trigonal ordered PtS0.2Se0.8Te [P3m1], P substitutional on Se (P_{Se}) (site 4 of 4), 1 of 12 replaced / r2SCAN+D3(BJ) / a-axis length 3.878 Å / c-axis lattice parameter 25.48 Å / average distance from the impurity site to the 3 nearest atoms 2.447 Å / lattice volume change on a per-atom basis -0.864 %
monoclinic Hf2Se8TaTi [C2/m], P substitutional on Se (P_{Se}) (next to 1 Hf and 2 Ta), 1 of 24 replaced / r2SCAN+D3(BJ) / a-axis length 13.84 Å / length of lattice vector b 3.635 Å / c-axis lattice parameter 12.60 Å / average distance from the impurity site to the 3 nearest atoms 2.476 Å / lattice volume change on a per-atom basis -0.237 %
monoclinic B2FeNi3 [C2] / DFT-PBEsol / a-axis length 6.490 Å / length of lattice vector b 4.935 Å / c-axis lattice parameter 6.500 Å / β angle of the conventional unit cell 99.32 deg
rhombohedral Mo3Se4 [R-3], Au substitutional on Mo (Au_{Mo}), 1 of 12 replaced / DFT-r2SCAN / a-axis length 9.811 Å / c-axis lattice parameter 11.15 Å / average distance from the impurity site to the 9 nearest atoms 2.748 Å / lattice volume change on a per-atom basis -1.449 %
3R-tantalum disulfide / r2SCAN+D3(BJ) / a-axis length 3.321 Å / c-axis lattice parameter 18.30 Å / crystallographic density D_x 6.985 g/cm3 / mean nearest-neighbour distance 2.466 Å / mean interatomic distance between tantalum and its 6 nearest neighbouring atoms 2.467 Å [observed: a = 3.32, c = 17.94 Å (3-layer polytype, powder X-ray diffraction); TaS2 (hexagonal, P63/mmc): density = 6.86 g/cm³]
CaMgZn2Al2 [P-3m1], Ga substituting for Zn, 1 in 12 / DFT-r2SCAN / a-axis length 4.400 Å / c-axis lattice parameter 7.095 Å / average distance from the impurity site to the 3 nearest atoms 2.562 Å / lattice volume change on a per-atom basis 0.080 %
trigonal CoSn2Ta6 [P31m] / DFT-r2SCAN / a-axis length 7.359 Å / c-axis lattice parameter 3.446 Å
TiCoPdGa [I-4m2], Pb substituting for Ga, 1 in 8 / DFT-r2SCAN / a-axis length 3.925 Å / c-axis lattice parameter 7.127 Å / average distance from the impurity site to the 12 nearest atoms 2.780 Å / lattice volume change on a per-atom basis 2.251 %
rhombohedral Ba3O9W2 [R-3c], Mg substitutional on W (Mg_{W}), 1 of 4 replaced / DFT-r2SCAN / a-axis length 10.31 Å / c-axis lattice parameter 13.63 Å / average distance from the impurity site to the 3 nearest atoms 1.982 Å / lattice volume change on a per-atom basis 0.360 %
tetragonal RuYZn2 [I4/mmm] / DFT-r2SCAN / a-axis length 4.043 Å / c-axis lattice parameter 8.189 Å
cubic CuGeSr [P213], Au substitutional on Cu (Au_{Cu}), 1 of 8 replaced / DFT-r2SCAN / a-axis length 6.555 Å / average distance from the impurity site to the 3 nearest atoms 2.506 Å / lattice volume change on a per-atom basis 1.408 %
tetragonal Ba2BiCuO6 [I4/mmm], Zn substitutional on Cu (Zn_{Cu}), 1 of 4 replaced / DFT-PBEsol / a-axis length 5.792 Å / c-axis lattice parameter 8.219 Å / average distance from the impurity site to the 6 nearest atoms 2.028 Å / lattice volume change on a per-atom basis 0.433 %
Sr5Sn2, (001) film, about 8 Å thick / DFT-PBEsol / a-axis length 7.532 Å / length of lattice vector b 9.750 Å / mean nearest-neighbour distance 3.288 Å / vertical height h between the lowest and highest atoms 6.980 Å
Ta2Se [P4/nmm], Ge substituting for Ta (13-fold site), 6.25% Ge / r2SCAN+D3(BJ) / a-axis length 3.378 Å / c-axis lattice parameter 9.917 Å / average distance from the impurity site to the 13 nearest atoms 2.997 Å / lattice volume change on a per-atom basis 0.986 %
cubic CaGd2O4 [Fd-3m], P substitutional on O (P_{O}), 1 of 16 replaced / DFT-PBEsol / a-axis length 9.762 Å / average distance from the impurity site to the 4 nearest atoms 2.744 Å / lattice volume change on a per-atom basis 3.018 %
rhombohedral C5Hf2Nb2V [R3m] / DFT-r2SCAN / a-axis length 3.177 Å / c-axis lattice parameter 38.65 Å
trigonal C4SiTaZr2 [P3m1] / DFT-r2SCAN / a-axis length 3.406 Å / c-axis lattice parameter 11.39 Å
cubic barium stannate [Pm-3m], Cu substitutional on Sn (Cu_{Sn}), 1 of 7 replaced / DFT-r2SCAN / a-axis length 4.111 Å / average distance from the impurity site to the 6 nearest atoms 2.023 Å / lattice volume change on a per-atom basis -1.427 %
orthorhombic Ag4GaSn3Sr2 [C222], Na substitutional on Sr (Na_{Sr}), 1 of 6 replaced / DFT-r2SCAN (remark: doubtful: the k-mesh, or the interpolation on it, may be too coarse) / a-axis length 6.388 Å / length of lattice vector b 6.461 Å / c-axis lattice parameter 11.82 Å / lattice volume change on a per-atom basis -0.577 %
B2 CoAl [Pm-3m] / DFT-PBEsol / a-axis length 2.822 Å [observed: a = 2.86 Å (CsCl type)]
orthorhombic thallium pentaphosphide [Pmc21], S substitutional on P (S_{P}) (site 4 of 8), 1 of 20 replaced / DFT-r2SCAN / a-axis length 6.521 Å / length of lattice vector b 7.120 Å / c-axis lattice parameter 12.27 Å / average distance from the impurity site to the 2 nearest atoms 2.164 Å / lattice volume change on a per-atom basis -0.394 %
β-silver aluminate, Y substitutional on Ag (Y_{Ag}), 1 of 8 replaced / DFT-r2SCAN / a-axis length 5.410 Å / length of lattice vector b 7.164 Å / c-axis lattice parameter 5.319 Å / average distance from the impurity site to the 4 nearest atoms 2.289 Å / lattice volume change on a per-atom basis 1.110 %
InGaP2 [R-3m], Hg substituting for In, 1 in 8 / DFT-r2SCAN / a-axis length 3.973 Å / c-axis lattice parameter 40.32 Å / average distance from the impurity site to the 4 nearest atoms 2.546 Å / lattice volume change on a per-atom basis -0.677 %
rhombohedral O3TiV [R-3], F substitutional on O (F_{O}), 1 of 24 replaced / DFT-r2SCAN / a-axis length 5.067 Å / c-axis lattice parameter 14.04 Å / average distance from the impurity site to the 4 nearest atoms 2.160 Å / lattice volume change on a per-atom basis 0.785 %
tetragonal Ca2IrLaSr [P4/mmm], Sc substitutional on Sr (Sc_{Sr}), 16.7% Sc-doped / DFT-r2SCAN / a-axis length 5.756 Å / c-axis lattice parameter 5.500 Å / average distance from the impurity site to the 12 nearest atoms 3.881 Å / lattice volume change on a per-atom basis -1.721 %
hexagonal Ba2Ge3Mg6 [P-62m] / DFT-r2SCAN / a-axis length 8.489 Å / c-axis lattice parameter 4.624 Å / crystallographic density D_x 3.673 g/cm3 / mean nearest-neighbour distance 2.891 Å / mean interatomic distance between germanium and its 5 nearest neighbouring atoms 2.797 Å
chalcopyrite silver gallium sulfide, Ti substitutional on Ga (Ti_{Ga}), 1 of 8 replaced / DFT-r2SCAN / a-axis length 5.735 Å / c-axis lattice parameter 10.52 Å / average distance from the impurity site to the 4 nearest atoms 2.349 Å / lattice volume change on a per-atom basis 0.617 %
TiPt4Se8Te2 [P3m1] / rVV10 / a-axis length 3.852 Å / c-axis lattice parameter 27.00 Å
ZrWSi, (001) film, about 8 Å thick (on the ordered crystal's own axes) / DFT-PBEsol / a-axis length 3.507 Å / length of lattice vector b 6.923 Å / mean nearest-neighbour distance 2.587 Å / vertical height h between the lowest and highest atoms 6.534 Å
MoReS2Se2 [Pm] / r2SCAN+D3(BJ) / a-axis length 5.614 Å / length of lattice vector b 3.204 Å / c-axis lattice parameter 6.612 Å / crystallographic density D_x 7.305 g/cm3 / mean nearest-neighbour distance 2.420 Å / β angle of the conventional unit cell 105.5 deg
orthorhombic palladium monosilicide, Mg substitutional on Pd (Mg_{Pd}), 1 of 16 replaced / DFT-r2SCAN / a-axis length 5.597 Å / length of lattice vector b 3.417 Å / c-axis lattice parameter 6.227 Å / average distance from the impurity site to the 10 nearest atoms 2.715 Å / lattice volume change on a per-atom basis 0.841 %
In8P5As3 [P3m1], S substituting for P (site 5 of 5), 1 in 15 / DFT-r2SCAN / a-axis length 4.243 Å / c-axis lattice parameter 27.63 Å / average distance from the impurity site to the 4 nearest atoms 2.662 Å / lattice volume change on a per-atom basis 0.682 %